Computed values

At the RPBE level, copper (Cu) (#225) (under a constant hydrostatic pressure of 8 GPa) shows a lattice parameter a of 3.605 angstrom. Experiment gives Cu (fcc, Fm-3m) at ambient pressure a = 3.615 Å (precise measurement).

At the RPBE level, AlB2-type hafnium diboride (#191) shows a lattice parameter a of 3.163 angstrom and a c of 3.509 angstrom. Experimentally, it has a = 3.14, c = 3.48 Å (powder).

According to r2SCAN+rVV10, anatase TiO₂ with 4 Ti replaced by Ce in a supercell of 8 formula units (one quasi-random cell, stress-free, space group P21, the ideal anatase cell's axes a ≤ b) (remark: not checked against measurements; the anatase cell is probably only metastable; the anatase cell is partly reconstructed) has a lattice parameter a of 4.156 angstrom, a lattice constant b of 4.156 angstrom, a c of 9.796 angstrom, a V per formula unit of 42.05 Å3 and a max. cell-angle deviation from 90° of 4.3 °.

According to r2SCAN+rVV10, wz-AlN:La (8.33 at.% of cations) with La in unbroken [0001] columns (stress-free, Al44La4N48 cell) (remark: not checked against measurements) has a lattice parameter a of 3.168 angstrom and a lattice parameter c of 5.101 angstrom.

According to DFT-PBEsol, wurtzite GaN alloyed with Sc at 33.3% of the cation sites ((0001) film at -3% biaxial strain, one quasi-random Ga32Sc16N48 cell) (remark: not checked against measurements) has a lattice parameter a of 3.200 angstrom and a lattice parameter c of 5.349 angstrom.

At the r2SCAN+rVV10 level, layered hexagonal (held flat) GaN with Zn on 8.33% of the cation sites and Zr on 8.33% of the cation sites (stress-free, one quasi-random Ga40Zn4Zr4N48 cell) (remark: not checked against measurements) shows a lattice parameter a of 3.345 angstrom and a lattice parameter c of 4.723 angstrom.

At the DFT (LDA) level, Pb-substituted Ruddlesden-Popper Sr₂TiO₄ (2 Pb on Sr sites per 4 f.u.) (lowest arrangement found, stress-free, space group P-1, the ideal Ruddlesden-Popper cell's axes a ≤ b) (remark: not checked against measurements) shows a lattice parameter a of 3.840 angstrom, a lattice constant b of 3.857 angstrom, a c of 12.460 angstrom, a V per formula unit of 92.26 Å3, an average M–X–M angle between connected octahedra of 176.0 ° and a max. cell-angle deviation from 90° of 1.4 °.

According to DFT (LDA), rock salt GaN with Zn on 25% of the cation sites and Zr on 25% of the cation sites (stress-free, one quasi-random Ga24Zn12Zr12N48 cell) (remark: not checked against measurements) has a lattice parameter a of 4.327 angstrom.

According to r2SCAN+rVV10, wurtzite GaN with Zn on 16.7% of the cation sites and Hf on 16.7% of the cation sites ((0001) film at -2% biaxial strain, one quasi-random Ga32Zn8Hf8N48 cell) (remark: not checked against measurements) has a lattice parameter a of 3.193 angstrom and a lattice parameter c of 5.300 angstrom.

According to DFT-PBEsol, Yb-substituted GaN in the zinc blende structure, with an Yb cation site fraction of 16.7% (stress-free, one quasi-random Ga40Yb8N48 cell) (remark: not checked against measurements) has a lattice parameter a of 4.602 angstrom.

At the DFT-r2SCAN level, ZrRhSn (P-62c) shows a lattice parameter a of 7.353 angstrom and a c of 7.300 angstrom. Measurements on ZrRhSn (P-62c) find a = 7.342, c = 7.218 Å (X-ray diffraction).

At the DFT-r2SCAN level, wurtzite GaN with Lu on 50% of the cation sites (stress-free, one quasi-random Ga24Lu24N48 cell) (remark: not checked against measurements) shows a lattice parameter a of 3.476 angstrom and a lattice parameter c of 5.247 angstrom.